DFT results

| Formula | Symmetry | Functional | Mean atomic volume [A^3/atom] | measured |
|---|---|---|---|---|
| ordered CuAl0.5In0.5W2O8 | C2 | PBEsol | 11.0 | - |
| ordered CsMg0.5Zn0.5F3 | Fm-3m | PBEsol | 14.7 | - |
| AgW3 | Fm-3m | revPBE | 16.6 | - |
| B2NP | Cm | GFN1-xTB (tight binding) | 8.8 | - |
| Al | - | EAM (force field) | 16.6 | volume 16.60 Å³/atom (diffraction) |
| Ir3TeSe5 | Cm | r²SCAN | 20.5 | - |
| AsBrCaCd | P-6m2 | PBE+D3(BJ) | 30.7 | - |
| ZrTiSi2 | Pmn21 | PET-OMat-S (machine-learned potential) | 16.4 | - |